{"compound": "ThSi2PoO8", "space_group": "I-4m2, #119", "method": "r2SCAN", "density [g/cm3]": 6.67, "decomposition energy ΔEd (compound minus competing phases) [meV/atom]": 30, "cohesive energy of the solid [eV atom⁻¹]": 6.16}
{"compound": "Lu2O2(SO4)", "space_group": "I-42m, #121", "method": "PBE", "E_f [eV atom⁻¹]": -2.6}
{"compound": "Lu4In2Se7", "space_group": "Cmmm, #65", "method": "r²SCAN+rVV10", "density [g/cm3]": 6.79, "cohesive energy of the solid [eV atom⁻¹]": 4.95}
{"compound": "4H-SiC grown at T = 2200 °C with anion share 1 and doped with Al to 10^20.2 cm^-3", "method": "Our DFT code (r²SCAN)", "base-10 logarithm of the hole concentration per cm³": 19.77, "log₁₀(solubility/cm⁻³)": 20.65, "supersaturation Δμ [eV]": -0.480}
{"compound": "La2PtGe", "space_group": "Amm2, #38", "system": "(001) facet", "method": "r2SCAN", "surface energy γ [J m⁻²]": 0.7}
{"compound": "Ca3GeO5", "space_group": "P4/nmm, #129", "method": "HSE06", "calculated VBM–CBM gap [eV]": 4.8}
{"compound": "Cu3Pd/Ir(111) at 35 °C and 100 Pa", "method": "RPBE", "lowest second-layer exchange energy [eV]": 1.06, "O + H reaction barrier [eV]": 0.95}
{"compound": "TaW2B4", "space_group": "Immm, #71", "system": "hydrogen in an interstitial position", "method": "r2SCAN", "single-atom hydrogen binding energy in the host [eV]": -1.74, "ΔV on adding one H atom [Å^3]": 2.9, "change in total magnetic moment of the cell on adding one H atom [μ_B]": 0.00}
{"compound": "full-Heusler YPd2Bi", "system": "compare: mixture", "method": "BEEF-vdW against the same mixture", "formation energy from competing phases (BEEF-vdW) [meV/atom]": 39}
{"compound": "Co2NiGa3", "space_group": "R3m, #160", "method": "r2SCAN", "remark": "the magnetic order is undecided", "magnetization M [Bohr magnetons per atom]": 0.0}
{"compound": "RaSrSn2O6", "space_group": "Fm-3m, #225", "method": "r2SCAN", "atomic volume [A^3/atom]": 14}
{"compound": "Li2Al3AsO8", "space_group": "R-3m, #166", "method": "r2SCAN", "bulk modulus B0 [GPa]": 160}
{"compound": "MgGa2Se4", "space_group": "I-42m, #121", "method": "r²SCAN+rVV10", "E_f [eV atom⁻¹]": -0.9}
{"compound": "kalsilite (KAlSiO4)", "space_group": "P63", "method": "r2SCAN", "atomic volume [A^3/atom]": 14, "experimental value": "volume = 14.32 Å³/atom (diffraction)"}
{"compound": "Si: silicon with 2 B added and 3 Si removed, in charge state −2, structure 4db6c8", "method": "Our DFT code (PBEsol)", "energy relative to the initial configuration [eV]": -0.38}
{"compound": "TlYO2Br2", "space_group": "Immm, #71", "method": "r²SCAN+rVV10", "atomic volume [A^3/atom]": 25}
{"compound": "Zn3PI3", "space_group": "Pm, #6", "method": "r²SCAN+rVV10", "calculated VBM–CBM gap [eV]": 2.5}
{"compound": "CoAl3O6", "space_group": "R3, #146", "method": "r2SCAN", "modulus of rigidity (G) [GPa]": 164, "Young's modulus [GPa]": 405}
{"compound": "ZnInAlSe4", "space_group": "I-4", "method": "r²SCAN+rVV10", "density [g/cm3]": 4.93, "decomposition energy ΔEd (compound minus competing phases) [meV/atom]": 2}
{"compound": "ZnTe grown in a hydrogen ambient (10^−1 bar, 830 °C, anion share 0.2) with P at a doping level of 10^20.15 cm⁻³ and given a post-growth anneal at 450 °C", "method": "VASP (PBEsol)", "base-10 logarithm of the hole concentration per cm³": 20.15, "log₁₀(solubility/cm⁻³)": 20.15, "supersaturation Δμ [eV]": -0.00206}
{"compound": "olivine LiCdPO4", "method": "r2SCAN", "atomic volume [A^3/atom]": 12, "experimental value": "LiCdPO4 (Pna21): volume = 11.54 Å³/atom (diffraction)"}
{"compound": "Cs3Cu8Se6", "space_group": "C2/m, #12", "method": "r2SCAN", "density [g/cm3]": 5.99, "decomposition energy ΔEd (compound minus competing phases) [meV/atom]": 17, "cohesive energy of the solid [eV atom⁻¹]": 3.41, "total DOS at the Fermi energy [per eV per atom]": 0.32}
{"compound": "Hf2Ti2MoSn3", "space_group": "C2/m, #12", "method": "r2SCAN", "remark": "the magnetic order is undecided", "magnetization M [Bohr magnetons per atom]": 0.1}
{"compound": "CsRbCu4O3", "space_group": "C2/m, #12", "system": "no spin", "method": "r²SCAN+rVV10", "density [g/cm3]": 4.63, "cohesive energy of the solid [eV atom⁻¹]": 3.82}